Calculated properties

With DFT-PBE, we obtain for Cs2HfTe3 (C2/m) a mean atomic volume of 51.5 A^3/atom. With DFT (r2SCAN), we obtain for FeF3 (Im-3) a mean atomic volume of 13.3 A^3/atom. In experiments on FeF3 (R-3c), the volume is 12.98 Å³/atom (diffraction). Calculations on F₆LaRb₃ (P4₂/mcm) with DFT (r2SCAN) yield a mean atomic volume of 20.5 A^3/atom. Calculations on Cd₂Hg₅I₁₀Se₂ (Amm2) with DFT-PBE yield a mean atomic volume of 75.3 A^3/atom.